First-principles data

According to PET-MAD-S 1.6 (machine-learned potential), PbS2Zn (P3m1) has a V/N of 26.3 Å3/atom.

At the MACE-MPA-0 (machine-learned potential) level, Ca4ZnO5 (I4/m) shows a bulk modulus B of 109 GPa.

According to WC, O6Sr2VZr (P4/mmm) (remark: doubtful: it includes the strain energy of another functional's geometry) has a ΔEf of -3.27 eV atom⁻¹.

According to r2SCAN, a two-dimensional crystal of Bi4Se3Te3 has a mean NN distance of 2.993 angstrom, a thickness excluding van der Waals radii of 7.320 angstrom, a unit-cell edge length a of 4.275 angstrom, a cell parameter along the b axis of 7.405 angstrom and an avg. NN distance at the Bi site (6 neighbors) of 3.054 angstrom.

At the r2SCAN level, MnBi2Se4 (C2/m) (-1.5% biaxial strain in the (001) plane, other dimensions held) shows a largest on-site spin moment of 4.334 μB. As measured, unstrained MnBi2Se4 (C2/m) has an ordered moment of 3.45 μB (single crystal, for Mn, 4.2 K, single-crystal neutron diffraction).

According to r2SCAN, CaGeMoO6 (P312) (remark: doubtful: it includes the strain energy of another functional's geometry) has a ΔEf of -2.34 eV atom⁻¹.

According to AM05, Li2NbO6Ta (R3) (+2% strain applied along the [0001] axis) has a directionally averaged hole effective mass (harmonic mean) of 1.850 m0.

At the PBE level, AgCuHgI4 (P222) (ε_biax = -2% in the (001) plane) shows a V/N of 37.0 Å3/atom.

According to LDA, Al4Ni2Ti3 (C222) has an electronic DOS in a window of about ±0.2 eV centered on the Fermi energy of 0.850 states/eV per atom.

At the WC level, GaLa2O6Y (R-3) (remark: doubtful) shows a CBM effective mass of 2.14 m0.

At the SevenNet-0+D3(BJ) (machine-learned potential) level, Al2As2GaP (P3m1) shows a V/N of 21.9 Å3/atom.

According to PBE+D3(BJ), HfNbS6Sn (P3m1) has a V/N of 20.7 Å3/atom.